First-principles data

Within SevenNet-l3i5 (machine-learned potential), CoPdPt2Ni4 in Pmmm is found to have a shear modulus (Hill average) of 74.08 GPa, a Young's modulus (Hill average) of 200.0 GPa, a Poisson's ratio (Hill average) of 0.350, a longitudinal speed of sound in a polycrystal of 4.982 km/s, a transverse speed of sound in a polycrystal of 2.395 km/s and an elastic Debye temperature of 343.6 K.
Within SevenNet-l3i5 (machine-learned potential), InGa6P2Sb5 in R3m is found to have a shear modulus (Hill average) of 19.68 GPa, a Young's modulus (Hill average) of 51.18 GPa, an elastic constant C11 of 70.16 GPa, an elastic constant C12 of 29.45 GPa, an elastic constant C13 of 26.19 GPa and an elastic constant C33 of 81.28 GPa.
Within r²SCAN, HgTe in F4̄3m, no. 216 (remark: doubtful) is found to have a shear modulus (Hill average) of 13.37 GPa, a Young's modulus (Hill average) of 36.12 GPa, an elastic constant C11 of 50.18 GPa, an elastic constant C12 of 35.33 GPa, an elastic constant C44 of 19.82 GPa and a Poisson's ratio (Hill average) of 0.350. In experiments on it, the shear modulus is 14.6 GPa (290 K, Hill average from single-crystal stiffnesses), the Young's modulus is 39.4 GPa (290 K, Hill average from single-crystal stiffnesses), the C11 is 53.6 GPa (zinc blende, 300 K), the C12 is 41.5 GPa, the C44 is 20.4 GPa (single crystal, 290 K) and the Poisson's ratio is 0.344 (isotropic average of measured elastic constants).
c-BP was studied in GGA-PBE, where its shear modulus (Hill average) equals 162.6 GPa, its Young's modulus (Hill average) equals 365.1 GPa, its elastic constant C11 equals 339.2 GPa, its elastic constant C12 equals 72.22 GPa and its elastic constant C44 equals 185.5 GPa. When it is measured, the shear modulus is 136 GPa, the Young's modulus is 362 GPa (polycrystal, nanoindentation), the C11 is 315 GPa (293 K), the C12 is 100 GPa (293 K) and the C44 is 160 GPa (293 K).
Within MACE-MPA-0 (machine-learned potential), Zn₆S₂Se₃Te in P3m1, no. 156 is found to have a shear modulus (Hill average) of 24.22 GPa, a Young's modulus (Hill average) of 63.49 GPa, an elastic constant C11 of 88.99 GPa, an elastic constant C12 of 42.59 GPa, an elastic constant C13 of 32.50 GPa and an elastic constant C33 of 110.5 GPa.
MgCdAl₄O₈ in F4̄3m, no. 216 was studied in r²SCAN, where its shear modulus (Hill average) equals 87.27 GPa, its Young's modulus (Hill average) equals 228.8 GPa, its elastic constant C11 equals 269.2 GPa, its elastic constant C12 equals 168.2 GPa and its elastic constant C44 equals 125.9 GPa.
Within PBE+D3(BJ), zinc-blende ZnSe is found to have a shear modulus (Hill average) of 27.34 GPa, a Young's modulus (Hill average) of 71.64 GPa, an elastic constant C11 of 85.06 GPa, an elastic constant C12 of 51.76 GPa and an elastic constant C44 of 38.12 GPa. When it is measured, the shear modulus is 29 GPa (polycrystal, 298 K), the Young's modulus is 70.97 GPa, the C11 is 80.96 GPa (cubic, single crystal, 298 K, constant E), the C12 is 48.8 GPa (cubic, 293 K) and the C44 is 44.05 GPa (cubic, single crystal, 298 K).
InAl₂Sb₃ in I4̄m2, no. 119 was studied in LDA, where its shear modulus (Hill average) equals 26.94 GPa, its Young's modulus (Hill average) equals 69.07 GPa, its elastic constant C11 equals 94.34 GPa, its elastic constant C12 equals 24.24 GPa and its elastic constant C13 equals 40.54 GPa.
Within PET-OMAD-S (machine-learned potential), WPdSi in Cm is found to have a shear modulus (Hill average) of 68.91 GPa, a Young's modulus (Hill average) of 187.6 GPa, a Poisson's ratio (Hill average) of 0.361, a longitudinal speed of sound in a polycrystal of 5.070 km/s, a transverse speed of sound in a polycrystal of 2.364 km/s and an elastic Debye temperature of 326.6 K.
Eu2STe in R-3m was studied in PET-OMat-S (machine-learned potential), where its shear modulus (Hill average) equals 28.62 GPa, its Young's modulus (Hill average) equals 69.89 GPa, its elastic constant C11 equals 76.98 GPa, its elastic constant C12 equals 18.22 GPa, its elastic constant C13 equals 29.36 GPa and its elastic constant C33 equals 68.23 GPa.
Within PET-OMat-S (machine-learned potential), In₂Sb₂AlP₅ in Cm, no. 8 (remark: doubtful) is found to have a shear modulus (Hill average) of 14.19 GPa, a Young's modulus (Hill average) of 38.33 GPa, a Poisson's ratio (Hill average) of 0.351, a longitudinal speed of sound in a polycrystal of 3.845 km/s, a transverse speed of sound in a polycrystal of 1.844 km/s and an elastic Debye temperature of 208.2 K.
ordered TiGa₀.₅Al₀.₅ in Pmm2, no. 25 was studied in PET-OMat-S (machine-learned potential), where its shear modulus (Hill average) equals 61.06 GPa and its Young's modulus (Hill average) equals 154.3 GPa.
Within PET-OMAD-S (machine-learned potential), rock-salt LaN in Fm3̄m, no. 225 is found to have a shear modulus (Hill average) of 51.77 GPa, a Young's modulus (Hill average) of 141.2 GPa, an elastic constant C11 of 243.2 GPa, an elastic constant C12 of 137.7 GPa, an elastic constant C44 of 51.12 GPa and a Poisson's ratio (Hill average) of 0.364.
Within r²SCAN, In2GaP2As in P3m1 is found to have a shear modulus (Hill average) of 36.70 GPa, a Young's modulus (Hill average) of 93.45 GPa, an elastic constant C11 of 122.1 GPa, an elastic constant C12 of 42.52 GPa and an elastic constant C13 of 37.15 GPa.
Within WC, SrS₂ in I4/mcm, no. 140 is found to have a shear modulus (Hill average) of 31.20 GPa, a Young's modulus (Hill average) of 78.89 GPa, an elastic constant C11 of 88.47 GPa, an elastic constant C12 of 58.52 GPa and an elastic constant C13 of 28.40 GPa.
RuMoN₂ in R3̄m, no. 166 was studied in PET-MAD-S 1.6 (machine-learned potential), where its shear modulus (Hill average) equals 101.3 GPa, its Young's modulus (Hill average) equals 271.4 GPa, its elastic constant C11 equals 456.4 GPa, its elastic constant C12 equals 264.1 GPa, its elastic constant C13 equals 196.2 GPa and its elastic constant C33 equals 359.7 GPa.
Within MACE-MPA-0 (machine-learned potential), CdPbO3 in Pm-3m is found to have a shear modulus (Hill average) of 30.69 GPa, a Young's modulus (Hill average) of 83.27 GPa, an elastic constant C11 of 205.8 GPa, an elastic constant C12 of 42.35 GPa, an elastic constant C44 of 13.66 GPa and a Poisson's ratio (Hill average) of 0.357.
wurtzite AlN was studied in MEAM (force field), where its shear modulus (Hill average) equals 70.18 GPa, its Young's modulus (Hill average) equals 191.6 GPa, its energy relative to the zinc blende structure equals -29.97 meV/atom, its Poisson's ratio (Hill average) equals 0.365, its Vickers hardness (empirical estimate) equals 10.60 GPa and its longitudinal speed of sound in a polycrystal equals 10.06 km/s. In experiments on it, the shear modulus is 137 GPa (ceramic, 298 K, hot-pressed), the Young's modulus is 345 GPa (bulk value), the Poisson's ratio is 0.237 (ceramic), the Knoop hardness is 1230 kgf/mm² (100 g load) and the longitudinal speed of sound is 10500 m/s (ceramic).
MnPtTe2 in Imm2 was studied in PET-OMat-S (machine-learned potential), where its shear modulus (Hill average) equals 16.78 GPa and its Young's modulus (Hill average) equals 46.60 GPa.
Within GGA-PBE, β-Sn₃N₄ is found to have a shear modulus (Hill average) of 34.58 GPa, a Young's modulus (Hill average) of 93.68 GPa, an elastic constant C11 of 143.0 GPa, an elastic constant C12 of 97.25 GPa, an elastic constant C13 of 63.71 GPa and an elastic constant C33 of 240.5 GPa. In the lab, Sn3N4 (γ, spinel, Fd-3m) shows a shear modulus of 64 GPa (nanoindentation).
Hf3Co3GeSi2 in P-62m was studied in SevenNet-0 (machine-learned potential), where its shear modulus (Hill average) equals 53.50 GPa, its Young's modulus (Hill average) equals 145.0 GPa, its elastic constant C11 equals 226.3 GPa, its elastic constant C12 equals 128.3 GPa, its elastic constant C13 equals 143.6 GPa and its elastic constant C33 equals 216.4 GPa.
Zr₂PtAg in P4/mmm, no. 123 was studied in EAM (force field) (remark: doubtful: it relaxed to a cell whose proportions differ from the given one's by over 8%), where its shear modulus (Hill average) equals 21.93 GPa, its Young's modulus (Hill average) equals 62.25 GPa, its elastic constant C11 equals 142.5 GPa, its elastic constant C12 equals 120.7 GPa, its elastic constant C13 equals 127.5 GPa and its elastic constant C33 equals 127.8 GPa.
W₇Re in C2/m, no. 12 was studied in SevenNet-0 (machine-learned potential), where its shear modulus (Hill average) equals 35.33 GPa, its Young's modulus (Hill average) equals 102.1 GPa, its Poisson's ratio (Hill average) equals 0.445, its longitudinal speed of sound in a polycrystal equals 4.323 km/s, its transverse speed of sound in a polycrystal equals 1.363 km/s and its elastic Debye temperature equals 183.1 K.
ordered InP₀.₅As₀.₅ in P4̄m2, no. 115 was studied in PBE+rVV10L (remark: doubtful), where its shear modulus (Hill average) equals 23.61 GPa, its Young's modulus (Hill average) equals 62.11 GPa, its elastic constant C11 equals 90.00 GPa, its elastic constant C12 equals 35.20 GPa, its elastic constant C13 equals 44.18 GPa and its elastic constant C33 equals 77.04 GPa.
KSrZrNbO₆ in P4₂/mmc, no. 131 was studied in MACE-MPA-0 (machine-learned potential), where its shear modulus (Hill average) equals 88.79 GPa, its Young's modulus (Hill average) equals 223.3 GPa, its highest zone-centre vibration of the computed cell equals 824.6 cm⁻¹, its energy relative to the F-43m order equals 10.68 meV/atom, its Poisson's ratio (Hill average) equals 0.257 and its longitudinal speed of sound in a polycrystal equals 7.533 km/s.
SnSi₂O₆ in C2, no. 5 was studied in PET-OMAD-S (machine-learned potential), where its shear modulus (Hill average) equals 22.88 GPa and its Young's modulus (Hill average) equals 53.82 GPa.
Mg₂AsI in R3m, no. 160 was studied in PET-OMat-S (machine-learned potential), where its shear modulus (Hill average) equals 7.85 GPa, its Young's modulus (Hill average) equals 20.58 GPa, its elastic constant C11 equals 54.15 GPa, its elastic constant C12 equals 28.08 GPa, its elastic constant C13 equals 6.27 GPa and its elastic constant C33 equals 15.50 GPa.
TaMnCoAl in F-43m was studied in GGA-PBE, where its shear modulus (Hill average) equals 124.2 GPa, its Young's modulus (Hill average) equals 311.9 GPa, its elastic constant C11 equals 374.4 GPa, its elastic constant C12 equals 131.8 GPa and its elastic constant C44 equals 126.2 GPa.
Within PET-OMat-S (machine-learned potential), ZrCu in Pm-3m is found to have a shear modulus (Hill average) of 23.69 GPa, a Young's modulus (Hill average) of 66.47 GPa, an elastic constant C11 of 126.2 GPa, an elastic constant C12 of 108.3 GPa and an elastic constant C44 of 44.34 GPa. Experiment gives ZrCu (amorphous) a shear modulus of 31.25 GPa (metallic glass) and a Young's modulus of 85.3 GPa (293 K).
Cs₃KAg₂As₂ in Pm, no. 6 was studied in GGA-PBE, where its shear modulus (Hill average) equals 5.78 GPa, its Young's modulus (Hill average) equals 15.41 GPa, its Poisson's ratio (Hill average) equals 0.333, its longitudinal speed of sound in a polycrystal equals 2.258 km/s and its transverse speed of sound in a polycrystal equals 1.130 km/s.
MgCdSc₄O₈ in F4̄3m, no. 216 was studied in MACE-MPA-0 (machine-learned potential), where its shear modulus (Hill average) equals 59.79 GPa, its Young's modulus (Hill average) equals 156.2 GPa, its elastic constant C11 equals 188.1 GPa, its elastic constant C12 equals 107.7 GPa, its elastic constant C44 equals 78.03 GPa and its Poisson's ratio (Hill average) equals 0.306.
Within LDA, Sn in P6₃/mmc, no. 194 is found to have a shear modulus (Hill average) of 27.80 GPa, a Young's modulus (Hill average) of 69.40 GPa, an elastic constant C11 of 85.81 GPa, an elastic constant C12 of 29.09 GPa, an elastic constant C13 of 21.92 GPa and an elastic constant C33 of 96.42 GPa. Measurements on Sn (I41/amd) find a Young's modulus of 49.9 GPa (cast). Measurements on Sn (β, I41/amd) find a shear modulus of 18.4 GPa (293 K).